[r²SCAN+D3(BJ)] monoclinic W4S5Se3 (Pm, #6), biaxial ε∥ = +2%, (001) plane: hole effective mass mh* harmonically averaged over directions = 0.649 m_0, E(ε) − E(0) = 12.57 meV/atom, average in-plane stress (tensile positive) = 5.237 GPa
[GLLB-SC] trigonal GaBP2 (P3m1, #156), under biaxial strain of +1.6% in the (0001) plane, other dimensions fixed: hole effective mass mh* harmonically averaged over directions = 0.332 m_0
[GGA-PBEsol] monoclinic Ba2SnGeF12 (C2/m, #12): hole effective mass mh* harmonically averaged over directions = 3.206 m_0
[PBE+D3(BJ)] triclinic Se3As2S11 (P-1, #2), [001] axis strained uniaxially by +0.8%: hole effective mass mh* harmonically averaged over directions = 1.553 m_0, E(ε) − E(0) = 0.122 meV/atom, uniaxial stress (tension positive) = 0.247 GPa
[GGA-PBEsol] rhombohedral GaSc3O6 (R3, #146), under biaxial strain of +2% in the (0001) plane, other dimensions fixed: hole effective mass mh* harmonically averaged over directions = 1.199 m_0, E(ε) − E(0) = 12.25 meV/atom, average in-plane stress (tensile positive) = 9.046 GPa
[LAK] tetragonal GeSiS4 (I-4, #82): hole effective mass mh* harmonically averaged over directions = 1.361 m_0
[DFT-LDA] tetragonal CaZn3O4 (I-42m, #121): hole effective mass mh* harmonically averaged over directions = 1.083 m_0
[r²SCAN] monoclinic TaSbO5 (Pm, #6): hole effective mass mh* harmonically averaged over directions = 2.056 m_0
[AM05] monoclinic GaAlSe3 (Cm, #8) (remark: doubtful): hole effective mass mh* harmonically averaged over directions = 0.800 m_0
[BLYP] Sc2In2GaN5 (R3m), -0.75% biaxial strain in the (0001) plane (remark: doubtful): hole effective mass mh* harmonically averaged over directions = 0.485 m_0
[r²SCAN] kappa-Al2O3, biaxial ε∥ = +2%, (001) plane: hole effective mass mh* harmonically averaged over directions = 1.460 m_0, E(ε) − E(0) = 10.18 meV/atom, average in-plane stress (tensile positive) = 8.885 GPa
[GGA-PBEsol] monoclinic Mg3CdZn2O6 (Cm, #8) (remark: doubtful): hole effective mass mh* harmonically averaged over directions = 0.961 m_0
[WC] rh-In2O3, under +4.5% shear between [1-100] and [0001] (remark: doubtful): hole effective mass mh* harmonically averaged over directions = 1.554 m_0
[PBE+D3(BJ)] trigonal BaSr2MgGe2O8 (P-3m1, #164), biaxial ε∥ = -1.5%, (0001) plane (remark: doubtful): hole effective mass mh* harmonically averaged over directions = 1.597 m_0
[GGA-PBEsol] tetragonal RbTlO (P4/nmm, #129): hole effective mass mh* harmonically averaged over directions = 0.997 m_0
[optB88-vdW] 2H-WS2 (P63/mmc, #194), biaxial ε∥ = +1.5%, (0001) plane: hole effective mass mh* harmonically averaged over directions = 0.633 m_0, E(ε) − E(0) = 7.400 meV/atom, average in-plane stress (tensile positive) = 4.147 GPa [lab value: WS2 (single layer, P63/mmc): hole mass 0.4 m_e (monolayer, film, 110 K, ARPES)]
[r²SCAN+rVV10] tetragonal Sr4Al2TaNbO12 (I4/mmm, #139) (remark: doubtful): hole effective mass mh* harmonically averaged over directions = 1.365 m_0
[revPBE] α-quartz GeO2, biaxial ε∥ = +2%, (0001) plane (remark: doubtful): hole effective mass mh* harmonically averaged over directions = 3.874 m_0
[r²SCAN+D3(BJ)] rhombohedral CsCuF2 (R-3m, #166) (remark: doubtful): hole effective mass mh* harmonically averaged over directions = 5.491 m_0
[GGA-PBEsol] orthorhombic Al2TaNbO8 (Pnc2, #30), biaxial ε∥ = +0.75%, (100) plane: hole effective mass mh* harmonically averaged over directions = 1.443 m_0, E(ε) − E(0) = 1.302 meV/atom, average in-plane stress (tensile positive) = 3.059 GPa
[DFT-LDA] triclinic Be4I5Br3 (P1, #1), under biaxial strain of -1.5% in the (001) plane, other dimensions fixed: hole effective mass mh* harmonically averaged over directions = 2.843 m_0
[PBE+D3(BJ)] monoclinic CdSnO2 (P21/m, #11): hole effective mass mh* harmonically averaged over directions = 0.878 m_0
[GGA-PBEsol] rhombohedral LiBiTiSnO6 (R3, #146), [11-20] axis strained uniaxially by +1.5% (remark: doubtful): hole effective mass mh* harmonically averaged over directions = 2.396 m_0
[PBE+D3] rhombohedral Li8PbO6 (R-3, #148) (remark: doubtful): hole effective mass mh* harmonically averaged over directions = 1.950 m_0
[LAK] orthorhombic ZrHf3O8 (Immm, #71), at the lattice parameters of ZrTi3O8: hole effective mass mh* harmonically averaged over directions = 1.848 m_0
[GGA-PBEsol] trigonal Mg4GeSiO8 (P3m1, #156), [0001] axis strained uniaxially by -0.8%: hole effective mass mh* harmonically averaged over directions = 3.447 m_0, E(ε) − E(0) = 0.701 meV/atom, uniaxial stress (tension positive) = -2.395 GPa
[WC] c-BP: hole effective mass mh* harmonically averaged over directions = 0.279 m_0
[GGA-PBE] hexagonal K5NaSe3 (P-62m, #189): hole effective mass mh* harmonically averaged over directions = 1.716 m_0
[PBE+D3] Cd2Mg2S3Se (Pmm2): hole effective mass mh* harmonically averaged over directions = 0.486 m_0
[GGA-PBE] rhombohedral Na3CuI4 (R-3m, #166): hole effective mass mh* harmonically averaged over directions = 1.511 m_0
[optB88-vdW] orthorhombic HfZr3O8 (Cmmm, #65), at 6 GPa (remark: doubtful): hole effective mass mh* harmonically averaged over directions = 0.721 m_0
[DFT-LDA] orthorhombic ScGaAlN3 (Imm2, #44): hole effective mass mh* harmonically averaged over directions = 0.518 m_0